* Nb2P4O15 (space group #4): r²SCAN volume 14 Å³ per atom [experimental value: Nb2P4O15 (P-1): volume = 13.70 Å³/atom (diffraction)]
* (110) EuCu4Al8 surface (space group #139), top layer 2 Al, then 2 Al and 2 Cu: r²SCAN work function 4.4 eV
* (100) ScPd2Pb surface (space group #225), top layer 2 Pd, then ScPb: r²SCAN work function 4.5 eV
* Ca5Si2N6 (space group #12), substitutional S impurity at the N site, lattice site 4i, frac. coords [0.36, 0, 0.07]: r²SCAN with HSE06 band edges transition level above valence band (+1/-1) 2.44 eV, transition level below conduction band (+1/-1) 1.29 eV
* monoclinic HfO2, La-Ca pair (La_{Hf}–Ca_{Hf}): HSE06 (remark: the host may rearrange around Ca_Hf–La_Hf(-1)) net spin moment (charge -1) 0 μB
* (001) NbV2B4 surface (space group #71), top layer V, then B: r²SCAN tensile surface stress averaged over directions 2.0 N/m
* BaCaZnP2 (space group Cmc21), (010) surface, ending in Ba over P: r²SCAN+rVV10 surface energy 0.9 J/m²
* (11-20) La3Pd4 surface (space group #148), top layer La, then Pd: r²SCAN work function 2.6 eV
* 2H-WSe2, interstitial Zn atom: HSE06 (remark: further charges may be stable) transition level above valence band (+2/+1) 0.54 eV, transition level below conduction band (+2/+1) 0.98 eV, transition level above valence band (+1/0) 0.90 eV, transition level below conduction band (+1/0) 0.62 eV
* epsilon-MoO3, substitutional Ta impurity at the Mo site: r²SCAN+rVV10 with HSE06 band edges (remark: further charges may be stable) zero phonon line (electron capture at charge 0) 1.87 eV, relaxation energy (electron capture at charge 0) 1.04 eV, mean phonon energy (electron capture at charge 0) 68 meV, lower bound on the Huang Rhys factor (electron capture at charge 0) 15.3, classical barrier to nonradiative capture (electron capture at charge 0) 0.16 eV, emission peak if radiative (electron capture at charge 0) 0.83 eV
* (100) K2NiF4-type Ba2SnO4 surface, top layer Ba2SnO4, then Ba2SnO4, from the bulk band edges: HSE06 ionization potential 5.3 eV
* Ca3Cu2Al7 (space group #166), neutral Al monovacancy, 18h site at (0.16, 0.84, 0.26), Al-rich conditions: r²SCAN (remark: ends as Cu on Al's site beside a vacancy of Cu) formation energy 1.4 eV
* La2Pd2O5 (space group P42/m), Pd vacancy: r²SCAN with HSE06 band edges (remark: further charges may be stable) transition level above valence band (-1/-2) 0.77 eV, transition level below conduction band (-1/-2) 2.11 eV
* (10-1) In2Te5 surface (space group #12), top layer a half layer of Te, then Te and Te, from the bulk band edges: r²SCAN+rVV10 electron affinity 4.2 eV
* TmOI (space group #129), substitutional Te impurity at the I site: r²SCAN+rVV10 with HSE06 band edges (remark: 4f levels left out) transition level above valence band (+2/+1) 0.24 eV, transition level below conduction band (+2/+1) 4.04 eV, transition level above valence band (+1/0) 0.94 eV, transition level below conduction band (+1/0) 3.33 eV, transition level above valence band (0/-1) 1.35 eV, transition level below conduction band (0/-1) 2.92 eV
* La3CuSnSe7 (space group #173), substitutional Co impurity at the Sn site: HSE06 transition level above valence band (0/-1) 0.15 eV, transition level below conduction band (0/-1) 2.03 eV, transition level above valence band (-1/-2) 0.57 eV, transition level below conduction band (-1/-2) 1.61 eV
* CdIn4P4Se (space group #160), Cd monovacancy: DD-RSH-CAM transition level above valence band (-1/-2) 0.88 eV, transition level below conduction band (-1/-2) 0.46 eV
* ordered Mg0.5Cd0.5Te (space group #26): r²SCAN+rVV10 energy above hull 4 meV/atom, cohesive energy 2.81 eV/atom, density 4.78 g/cm³, formation energy with spin-orbit coupling -0.760 eV/atom
* (001) Rh2CrSn surface (space group #139), top layer a half layer of CrSn, then 2 Rh: r²SCAN outer atoms move out from slab middle (Sn) -0.24 Å, outer atoms move out from slab middle (Cr) -0.27 Å
* (001) CeNi4Si surface (space group #65), top layer Ni2Si, then CeNi2 and, on the other side, top layer CeNi2, then Ni2Si: r²SCAN mean surface energy 2.01 J/m², mean tensile surface stress averaged over directions 2.6 N/m
* (100) KY(SeO3)2 surface (space group #62), top layer Se, then O, 2 O and Y, from the bulk band edges: HSE06 electron affinity 1.2 eV
* (110) tau-Ni20AlB14 surface, top layer a half layer of B, then 5 Ni: r²SCAN work function 4.8 eV
* La2O2Se (space group #164), O self-interstitial, under the most favorable growth conditions for the defect: r²SCAN with HSE06 band edges (remark: further charges may be stable) formation energy with Fermi level in mid gap -0.21 eV
* HfZrO4 (space group P21), self-trapped electron: r²SCAN trapping energy 0.38 eV, level below conduction band 1.13 eV, distortion energy 0.75 eV, hopping barrier 0.06 eV
* YMgAlSe4 (space group #74), substitutional Be impurity at the Al site: r²SCAN+rVV10 with HSE06 band edges zero phonon line (electron capture at charge 0) 1.05 eV, relaxation energy (electron capture at charge 0) 0.46 eV, mean phonon energy (electron capture at charge 0) 29 meV, lower bound on the Huang Rhys factor (electron capture at charge 0) 16.0, classical barrier to nonradiative capture (electron capture at charge 0) 0.18 eV, emission peak if radiative (electron capture at charge 0) 0.58 eV
* (210) MgB4O7 surface (space group #63), top layer BO (out of B3O6), then BO, B2O5 (out of B3O6) and Mg, from the bulk band edges: r²SCAN ionization potential 7.1 eV
* MgInBr3 (space group Pnma), (100) surface, ending in In over Br, Br, Mg, In, Br, Br and Mg, from the bulk band edges: r²SCAN+rVV10 electron affinity 2.7 eV
* (001) MgCrO4 surface (space group #12), top layer O, then Cr and, on the other side, top layer 2 O, then Mg: r²SCAN mean surface energy 0.44 J/m², filled surface states above valence top 0.37 eV, mean tensile surface stress averaged over directions 1.3 N/m
* (100) Gd2OSe2 surface (space group #62), top layer Se, then Gd: r²SCAN surface energy 0.5 J/m²
* (100) MgAl2Te4 surface (space group #82), top layer Te, then a half layer of Te and MgAl2, from the bulk band edges: r²SCAN+rVV10 ionization potential 6.5 eV
* Y4Zr3O12 (space group #2), substitutional Co impurity at the Zr site, 1a position (0, 0, 0), optimal growth conditions for forming this defect: r²SCAN with HSE06 band edges (remark: further charges may be stable) formation energy with Fermi level at valence band top (charge -3) 12.47 eV
* Tb3WO6(BO3) (space group #173), substitutional Mg impurity at the Tb site: r²SCAN with HSE06 band edges (remark: further charges may be stable; 4f levels left out) transition level above valence band (+1/0) 1.04 eV, transition level below conduction band (+1/0) 3.82 eV, transition level above valence band (0/-1) 1.22 eV, transition level below conduction band (0/-1) 3.64 eV